Simulation summary

compound, symmetry, case, method, remark, result, lab value
CuMoZrHf, "P4mm, #99", -, SevenNet-0 (machine-learned potential), doubtful: it relaxed to a cell whose proportions differ from the given one's by over 8%; without LO-TO splitting, ω_max(Γ) 146 cm-1, -
AlTi₃C, "Pm-3m, #221", "ε_[110] = +1.5%, uniaxial", r2SCAN meta-GGA, -, calculated density 4.158 g/cm^3; average distance from each atom to its closest neighbor 2.256 Å; shortest bond length from C to its first coordination sphere 2.079 Å; longest C–X distance (X = first-shell neighbor) 2.094 Å; mean lateral strain ε_lat -0.360 %, -
ordered Ba₀.₅Sr₀.₅AgGe₃, "Amm2, #38", -, DFT (PBEsol), -, ΔEf -0.37 eV atom⁻¹, -
LiKO, "Cmce, #64", under +0.75% shear between [100] and [010], DFT-LDA, -, strain-induced change in total energy -0.012 meV/atom; shear component of the stress tensor 0.006 GPa, -
Al₂Pt₃Ni₅, "Pm, #6", -, PET-OMat-S (machine-learned potential), -, bulk elastic modulus 196 GPa, -
Sn2Cd2SSe3, R3m, -, r2SCAN meta-GGA, -, ΔEf -0.54 eV atom⁻¹, -
Sn₂ScMg, "P4/mmm, #123", -, HSE06 hybrid DFT, doubtful, average vF 6.625 10⁵ m/s, -
Ga₃AgAs₂S₂, "P-4m2, #115", -, v2-sregTM, -, direction-averaged hole mass mh (harmonic mean) 0.193 m_e, -
Mg5S3Te2, I-4m2, -, DFT (PBEsol), -, ΔEf -1.15 eV atom⁻¹, -
Sn₂Ru₂LaCa, "P4mm, #99", -, HSE06 hybrid DFT, -, average volume per atom 24.4 A^3/atom, -
ordered CdS₀.₇₅Te₀.₂₅, "Amm2, #38", -, DFT (PBEsol), -, average volume per atom 26.9 A^3/atom, -
NbTaBaO₆, "Cm, #8", -, MACE-MPA-0 (machine-learned potential), -, average volume per atom 16.3 A^3/atom, -
Y2C electride, R-3m, -, MS0, -, average volume per atom 23.2 A^3/atom, volume 22.71 Å³/atom (diffraction)
Sn₃Pb₃SeS₅, "Cm, #8", -, MACE-MPA-0 (machine-learned potential), -, wavenumber of the lowest-lying optical phonon at the Brillouin zone centre (negative if imaginary) 37.26 cm-1, -
Cs₂GeP₂, "Ibam, #72", -, PET-MAD-S 1.6 (machine-learned potential), -, Hill shear modulus 8.26 GPa; E_VRH 21.80 GPa; Poisson's ratio (Voigt–Reuss–Hill average) 0.320; vL (polycrystal) 2.835 km/s; transverse elastic wave velocity in the polycrystal 1.460 km/s; Debye temperature from elastic constants 149.8 K, -
NiCs₂F₅, "P4/mmm, #123", "ε_[001] = -3.6%, uniaxial", PET-OMat-S (machine-learned potential), -, ω_max(Γ) of the simulation cell 537.7 cm-1, -
Hg₃SnMg₂Se₃Te₃, "Cm, #8", cell parameters taken from Mg₂ZnHg₃Se₃Te₃, DFT (PBEsol), -, wavenumber of the lowest-lying optical phonon at the Brillouin zone centre (negative if imaginary) 15.13 cm-1, -
Zn₂ZrMg, "P4/mmm, #123", -, r2SCAN meta-GGA, -, average volume per atom 17.7 A^3/atom, -
HfMgBaSe₄, "P4/nbm, #125", -, DFT-LDA, doubtful: it includes the strain energy of another functional's geometry, ΔEf -1.40 eV atom⁻¹, -
InBa₃N₃, "P6₃/m, #176", cell parameters taken from Ba₃GaN₃, HISS, -, computed energy gap 1.43 eV, -
Mg₃BN₃ (magnesium boron nitride), "P4/mmm, #123", -, rev-vdW-DF2, -, computed minimum vertical band gap 0.489 eV, -
SiC (silicon carbide), "Amm2, #38", -, MS1, -, average volume per atom 11.1 A^3/atom, SiC (R3m): volume 10.33 Å³/atom (diffraction)
Al₂AuTi, "P4/mmm, #123", -, r2SCAN meta-GGA, -, ΔEf -0.55 eV atom⁻¹, -
Zn₃AuIr₂, "P4/mmm, #123", -, PET-OMAD-S (machine-learned potential), without LO-TO splitting, ω_max(Γ) 224 cm-1, -
ZnPdY₂O₆, "R-3, #148", -, r2SCAN meta-GGA, -, average volume per atom 11.6 A^3/atom, -
InAl4P3As2, R3m, at 1.5 GPa, DD-r²SCANH, -, computed energy gap 2.06 eV, -
Bi₂In₂Se₅, "P-3m1, #164", -, rVV10, -, Hill shear modulus 18.14 GPa; E_VRH 47.68 GPa; elastic constant C11 73.05 GPa; elastic constant C12 30.76 GPa; elastic constant C13 32.06 GPa; elastic constant C33 53.41 GPa, -
Li2InAlSeS3, P1, -0.8% biaxial strain in the (001) plane, DFT (PBEsol), -, average volume per atom 21.6 A^3/atom, -
PtSn2, Pnnm, -, DFT (PBEsol), -, DOS within ~0.2 eV of EF 0.468 states/eV per atom, -
ZrWSi₂, "Imm2, #44", -, r2SCAN meta-GGA, -, ΔEf -0.18 eV atom⁻¹, -
Te₄As₃PI₄, "P3m1, #156", "+2.4% uniaxial deformation along [1-100], cell otherwise fixed", rVV10, -, wavenumber of the lowest-lying optical phonon at the Brillouin zone centre (negative if imaginary) 55.03 cm-1, -
BiLuLi₂Te₄, "P2/m, #10", -, r²SCAN+D3(BJ)+SOC, -, computed minimum vertical band gap 1.074 eV, -